Simulation summary

Formula  Symmetry  System  measured  Method  Remark  Result
Ge1 O4 Ti1  I-4m2  -1.2% (001) biaxial strain  -  GGA-PBEsol  doubtful  κ_lat ⊥ c at 300 K 22.92 W m-1 K-1; lattice thermal conductivity (κxx + κyy + κzz)/3 at 300 K with one isotope per element 20.05 W m-1 K-1
AIS  Pmn21  -  AgInS2 (R-3m): volume 19.76 Å³/atom (diffraction)  GGA-PBEsol  -  volume per atom 24.1 Å³/atom
Ag3 Au1 Y2  P4mm  -  -  AM05  doubtful: it includes the strain energy of another functional's geometry  heat of formation -0.46 eV/atom
indium monosulfide  Pnnm  -  smallest direct gap 2.58 eV (orthorhombic, single crystal, 10 K, optical absorption)  WC  -  calculated minimum direct band gap 1.655 eV
La4 O1  Pm-3m  -  -  optB88-vdW  -  volume per atom 27.9 Å³/atom
zirconium ditelluride  R-3m  -  -  r2SCAN+D3(BJ)  without LO-TO splitting  highest phonon wavenumber at q = 0 (without LO–TO splitting) 215 cm^-1
Ni1 O6 Sr1 Te1  P312  +2.4% (0001) biaxial strain  -  r²SCAN  without LO-TO splitting  highest phonon wavenumber at q = 0 (without LO–TO splitting) 687 cm^-1
Al3 Ir2 Rh1  Cmmm  +2% (001) biaxial strain  -  GGA-PBEsol  -  lowest q = 0 optical phonon frequency ν_opt (minus sign if imaginary) 101.9 cm^-1
Cd2 S3 Te1 Zn2  R3m  -2% (0001) biaxial strain  -  GGA-PBEsol  -  volume per atom 23.3 Å³/atom
Se1 Si1 Y2  P4/mmm  -  -  LDA  -  B0 86 GPa
Au1 Hf1  P4/mmm  -  -  N12  -  volume per atom 18.7 Å³/atom
chalcopyrite-type CuPN2  -  -1.6% (110) biaxial strain  -  HSE06  -  calculated band gap Eg 3.23 eV